DFT results

BaSbAsO₆ (space group No. 149) by r²SCAN => electron band mass 0.45 m₀
rhombohedral S by optPBE-vdW => mean atomic volume 25.1 Å³/atom; vs expt.: volume = 24.10 Å³/atom (diffraction)
Mg4Sn3GeP8 (space group P1) by PET-MAD-S 1.6 (machine-learned potential) => Hill-averaged shear modulus GH 26.94 GPa, E_VRH 70.38 GPa, polycrystalline Poisson's ratio ν (Hill average) 0.306, vL (polycrystal) 5.420 km s⁻¹, polycrystalline transverse sound velocity 2.865 km s⁻¹, Debye temperature (elastic) 328.4 K
Re₂GaC (space group No. 194) by GGA-PBEsol => mean atomic volume 12.3 Å³/atom